tetragonal trisodium orthovanadate (I-42m, #121) by DFT (PBEsol) => a-axis length 4.993 angstrom, cell parameter along the c axis 9.496 angstrom, theoretical density 2.580 g/cm3, mean NN distance 1.935 angstrom, separation of the closest pair of atoms 1.718 angstrom [experiment: Na3VO4 (cubic): density = 2.722 g/cm³]
ZnMg2O3 (P-3m1), B at the Zn position, 1-in-4 replacement by DFT (PBEsol) => a-axis length 3.079 angstrom, cell parameter along the c axis 7.457 angstrom, average bond length at the dopant site (6 nearest neighbors) 2.010 angstrom, change in cell volume per atom 6.270 %
rhombohedral Hf1 Os1 (R-3m, #166), under +2% of biaxial strain in the (111) plane by DFT (PBE) => a-axis length 4.695 angstrom, cell parameter along the c axis 5.553 angstrom
MgCdHgTe3 (P3m1), Li substituting for Mg, 1 in 4 by DFT (r2SCAN) => a-axis length 4.596 angstrom, cell parameter along the c axis 11.29 angstrom, average bond length at the dopant site (4 nearest neighbors) 2.737 angstrom, change in cell volume per atom -1.236 %
In3GaN3As (P3m1) by DFT (r2SCAN) => a-axis length 3.612 angstrom, cell parameter along the c axis 12.15 angstrom
Cd2ZnS2Se (I-4m2) by DFT (r2SCAN) => a-axis length 4.080 angstrom, cell parameter along the c axis 17.58 angstrom
MgCdZnO3 (P3m1) by DFT (PBEsol) => a-axis length 3.345 angstrom, cell parameter along the c axis 16.37 angstrom
MgZn3O4 (Cm) by DFT (PBE) => a-axis length 21.80 angstrom, lattice parameter b 3.291 angstrom, cell parameter along the c axis 5.676 angstrom
hexagonal trilithium phosphide (P6/mmm, #191) by DFT (PBEsol) => a-axis length 4.352 angstrom, cell parameter along the c axis 4.737 angstrom, theoretical density 1.107 g/cm3, mean NN distance 2.441 angstrom, average distance from P to its 8 nearest neighbors 2.477 angstrom [experiment: Li3P (hexagonal, P63/mmc): density = 1.43 g/cm³]
tetragonal Na1 P1 Zn1 (P4/nmm, #129) by DFT (PBEsol) => a-axis length 4.008 angstrom, cell parameter along the c axis 6.847 angstrom [experiment: a = 4.066 Å]
PtNiSi2 (P4mm), Ag substituting for Pt, 1 in 8 by DFT (r2SCAN) => a-axis length 3.290 angstrom, cell parameter along the c axis 4.864 angstrom, average bond length at the dopant site (6 nearest neighbors) 2.581 angstrom, change in cell volume per atom 0.725 %
Co2ZrSi2 (I4/mmm), Ga substituting for Si, 1 in 10 by DFT (PBEsol) => a-axis length 3.717 angstrom, cell parameter along the c axis 9.605 angstrom, average bond length at the dopant site (5 nearest neighbors) 2.314 angstrom, change in cell volume per atom 0.897 %
rhombohedral iron palladium (R-3m, #166) by DFT (PBEsol) => a-axis length 2.675 angstrom, cell parameter along the c axis 12.91 angstrom
orthorhombic Cu2 O3 Sr1 (Pmmn, #59), La(Sr), 1 in 8 by DFT (PBE) => a-axis length 4.003 angstrom, lattice parameter b 11.56 angstrom, cell parameter along the c axis 3.553 angstrom, average bond length at the dopant site (8 nearest neighbors) 2.576 angstrom, change in cell volume per atom -0.132 %
orthorhombic Ag3 Au3 Sn2 (Amm2, #38) by DFT (PBE) => a-axis length 5.085 angstrom, lattice parameter b 5.991 angstrom, cell parameter along the c axis 10.28 angstrom
rhombohedral Mg1 Se2 Zn1 (R3m, #160), Bi(Se) (next to 3 Mg and 1 Zn), 1 in 14 by DFT-LDA => a-axis length 4.051 angstrom, cell parameter along the c axis 20.30 angstrom, average bond length at the dopant site (4 nearest neighbors) 2.711 angstrom, change in cell volume per atom 2.326 %